Computed values

r2SCAN meta-GGA predicts that hexagonal Ag<sub>2</sub>O (remark: without LO-TO splitting) has an ω<sub>max</sub>(Γ) of 327 cm^-1. In experiments on Ag2O (Pn-3m), the highest zone-centre phonon is 540 cm⁻¹ (powder, 300 K, far-infrared absorption).

SevenNet-0 (machine-learned potential) predicts that TiVO<sub>4</sub> in #119 (initial space group Imm2) (remark: without LO-TO splitting) has an ω<sub>max</sub>(Γ) of 482 cm^-1.